{"compound": "alpha-AlF3", "method": "r²SCAN", "shear modulus [GPa]": 69.6, "Young's modulus [GPa]": 140, "Poisson ratio": 0.00, "density [g/cm³]": 3.25, "hydrostatic bulk modulus [GPa]": 39.6, "universal anisotropy index": 1.7, "experiment": "density 3.1 g/cm³ (trigonal), bulk modulus 53.06 GPa (powder, 295 K, diamond-anvil X-ray diffraction)"}
{"compound": "SrNi2GeP", "space_group": "I4mm", "method": "r²SCAN", "shear modulus [GPa]": 45.0, "Young's modulus [GPa]": 110, "Poisson ratio": 0.22, "density [g/cm³]": 6.05, "hydrostatic bulk modulus [GPa]": 56.1, "universal anisotropy index": 1.9}
{"compound": "Ag5Zr", "space_group": "C2/m", "method": "r²SCAN", "mean Bader charge (Zr) [e]": 1.21, "mean Bader charge (Ag) [e]": -0.24}
{"compound": "Na2AgSb", "space_group": "Cmcm", "method": "r2SCAN+rVV10", "shear modulus [GPa]": 17.0, "Young's modulus [GPa]": 42.5, "Poisson ratio": 0.25, "density [g/cm³]": 4.46, "hydrostatic bulk modulus [GPa]": 27.9, "universal anisotropy index": 1.2}
{"compound": "CrFe2Ni9", "space_group": "P4/mmm", "method": "r²SCAN", "formation energy [eV per atom]": -0.08}
{"compound": "LiCa2ScTe4", "space_group": "P2/m", "method": "r2SCAN+rVV10", "distance to the next valence band [eV]": 0.00}
{"compound": "Co2In5Y4", "space_group": "P2/m", "method": "r²SCAN", "formation energy [eV per atom]": -0.44}
{"compound": "La4ON3", "space_group": "Cmmm", "method": "r²SCAN", "mean Bader charge (La) [e]": 1.74, "mean Bader charge (O) [e]": -1.46, "mean Bader charge (N) [e]": -1.84}